formula & space group & system & method & remark & volume [Å³ per atom] & observed \\
\hline
tetragonal ScCsTl2F6 & I4/m & - & PET-MAD-S 1.6+D3(BJ) (machine-learned potential) & - & 19.8 & - \\
orthorhombic VTaS5 & Cmmm & - & DFT (PBE) & - & 32.0 & - \\
tetragonal ZrNbPb2O6 & P4/mmm & -1% biaxial strain in the (001) plane & CHGNet 0.3.0 (machine-learned potential) & - & 14.2 & - \\
tetragonal ZnNiLa2Sb4 & P-4m2 & -2.4% biaxial strain in the (110) plane & DFT (PBEsol) & - & 23.4 & - \\
TiHf2NbSi4 & Pmmm & - & PET-OMat-S (machine-learned potential) & - & 16.6 & - \\
rutile HfO2 & P42/mnm & - & WC & - & 12.4 & HfO2 (P21/c): volume = 11.53 Å³/atom (diffraction) \\
tetragonal ZrS2 & P42/nmc & - & DFT (PBE) & - & 20.8 & - \\
rhombohedral AlInO3 & R3m & -1.5% biaxial strain in the (10-10) plane & DFT (PBEsol) & - & 10.9 & - \\
rhombohedral CoIr & R-3m & - & DFT (PBEsol) & not the ground state & 12.5 & - \\
WC-type NbN & - & - & DFT (LDA) & - & 10.4 & volume = 10.44 Å³/atom (diffraction) \\
tetragonal NaPbO2 & P4/mmm & - & rSCAN & - & 13.7 & - \\
WMo3C4 & Pmm2 & +2.4% biaxial strain in the (001) plane & SevenNet-0 (machine-learned potential) & - & 10.7 & - \\